Calculated properties

crystal; symmetry; method; net magnetic moment [μB/atom]; experimental value
Au4Fe; I4/mmm; r2SCAN meta-GGA; 0.64; Au4Fe (alloy, Fm-3m): saturation moment per atom 0.52 μB (saturation magnetisation at 5 K)
CeCsTe2; P63/mmc; r2SCAN+rVV10; 0.00; -
Rh2Ni8Ge; C2/m; r2SCAN meta-GGA; 0.54; -
RuMnV; P3m1; r2SCAN meta-GGA; 0.52; -
MgGdCsS3; Cmcm; r2SCAN+rVV10; 0.00; -
TiTl2KCl6; P-1; r2SCAN+U+rVV10; 0.10; -
VAuTe4; C2/m; r2SCAN+rVV10; 0.00; -
AlTaCo2; P4/mmm; r2SCAN meta-GGA; 0.53; AlTaCo2 (phase not stated): saturation moment per atom 0.375 μB (at 4.2 or 5 K)
ScGdCCl2; P3m1; r2SCAN+rVV10; 1.40; -
RhNi2Ba; R3m; r2SCAN meta-GGA; 0.00; -
Fe5O3F7; C2; r2SCAN+U; 0.20; -
NpBa2O2N2; I4/mmm; r2SCAN meta-GGA; 0.00; -
RuCoLa3; P21/m; r2SCAN meta-GGA; 0.00; -
NpIn2PbCl8; P2/m; r2SCAN+U; 0.00; -
NpRb6O6; R-3; r2SCAN meta-GGA; 0.08; -
NiYb; Pnma; r2SCAN meta-GGA; 0.00; -